Ca3Mg2In3 (Immm), (010) surface, 7.4 Å film by r²SCAN => surface energy per unit area 0.66 J/m^2
HgZnCd₂S₄ (Amm2, No. 38) by HSE (remark: doubtful: it includes the strain energy of another functional's geometry) => energy relative to the composition-weighted average of HgZn₃S₄ and HgCd₃S₄ in their Amm2 forms 12.11 meV per atom
Ba8ZnGa2 (C2/m), (110) surface, 16.4 Å film by GGA-PBEsol => average nearest-neighbor distance 3.314 angstrom, vertical distance between the film's topmost and bottommost nuclei 16.08 angstrom, shortest nearest-neighbor distance 3.186 angstrom
Y₈Ru (P6̄2m, No. 189), V_{Y}× defect (14-fold site), 27-atom cell, Y-rich by HSE (remark: doubtful: it includes the strain energy of another functional's geometry) => defect formation enthalpy ΔHf 2.47 eV
MgPd₇Sb₂As₂ (C2/m, No. 12) by r2SCAN+rVV10+SOC => electronic density of states near the Fermi level (within about 0.4 eV) 0.428 states/eV per atom
V₅Mo₇(100) (C2/m, No. 12), 6.5 Å film by PBEsol+DMFT => calculated E_gap 0.00 eV
NbMo₃C₂N₂ (P6̄m2, No. 187), V_{Mo}× defect (next to 6 C), 32-atom cell by HSE => electronic density of states near the Fermi level (within about 0.4 eV) 0.247 states/eV per atom
SrLa₂AlO (P4/mmm, No. 123), Laᵢ× defect, 30-atom cell by r2SCAN+SOC => electronic density of states near the Fermi level (within about 0.4 eV) 0.583 states/eV per atom
Rb₃HCl₂, (11-20) film, about 9 Å thick ({110} on the underlying cubic axes), with Tl for the outermost Rb by r²SCAN => calculated lowest direct bandgap 3.175 eV
LaAg₂Si₂(100) (I4/mmm, No. 139), 4.3 Å film by HSEsol => electronic density of states near the Fermi level (within about 0.2 eV) 0.361 states/eV per atom
PtCu₃ (I4/mmm, No. 139) by DFT-LDA (remark: doubtful: it includes the strain energy of another functional's geometry) => formation energy -0.10 eV/atom; vs lab value: PtCu3 (Pm-3m): formation enthalpy -43.2 kJ/mol
YSc₄Hf (Amm2, No. 38) by HSE => calculated E_gap 0.00 eV